We ran r2SCAN on rhombohedral VMnCo4Ga2 intermetallic (R-3m, #166) and found that its magnetic moment per atom is 0.82 Bohr magnetons per atom.
When BaVS3 (Pm-3m) is calculated with r2SCAN, the DOS near E_F (about ±0.2 eV) is 0.706 states/eV per atom and the degree of spin polarisation around E_F is 89.57 %.
As measured, C18H10Cl2N2O4 (P21/c) has a volume of 10.73 Å³/atom (305 K, diffraction). We ran SCAN+rVV10 on C18H10Cl2N2O4 (P21/c) and found that its atomic volume is 9.6 Å^3/atom.
We ran PBEsol on TaPt3 (Pm-3m) (+1% biaxial strain in the (110) plane) and found that its DOS near E_F (about ±0.2 eV) is 1.249 states/eV per atom, its mean magnitude of the group velocity on the Fermi surface is 2.545 10⁵ m/s, its energy relative to the unstrained structure is 3.387 meV per atom and its direction-averaged in-plane stress σ_ip (positive for tension) is 3.763 GPa.
We ran PBEsol on cubic potassium rubidium uranium oxide KRbU2O6 (Fm-3m, #225) (+2% uniaxial strain along [111]) and found that its atomic volume is 16.0 Å^3/atom.
We ran HISS on HfNi6Zn (P-6m2) and found that its DOS near E_F (about ±0.2 eV) is 0.241 states/eV per atom, its degree of spin polarisation around E_F is -7.57 % and its largest atomic spin magnetic moment is 0.439 μ_B.
We ran HSE06 on monoclinic Ti4Ru6Bi2SbAs (Cm, #8) (-3% biaxial strain in the (001) plane) and found that its calculated minimum direct band gap is 0.681 eV.
We ran PBEsol on Heusler TiRu2Al (Fm-3m, #225) and found that its K_0 is 229 GPa.